Experimentally, ScAu2In (Fm-3m) has a volume of 18.73 Å³/atom (diffraction). When L21 ScAu2In is calculated with r2SCAN, the volume per atom is 19 Å³ per atom.

When Sr0.5Ca0.5SnO3/LaScO3 on Sr0.5Ca0.5SnO3(001) is calculated with a dielectric-dependent hybrid+SOC (remark: this method failed a lab check: barrier for electrons), the conduction band offset of the second layer with respect to the first layer is 2.34 eV.